hybrid DFT (HSE06) gives CdZnSSe in R3m a theoretical E$_{gap}$ of 1.80 eV. As measured, Cd0.5Zn0.5S0.5Se0.5 (wurtzite, P63mc) has a band gap of 2.43 eV (film, 300 K, optical transmission).
DFT (LDA) gives trigonal CdHg$_{3}$Se$_{8}$Zn$_{4}$ in P3m1, trigonal (ε$_{biax}$ = -0.8% in the (10-10) plane) a theoretical E$_{gap}$ of 0.00 eV.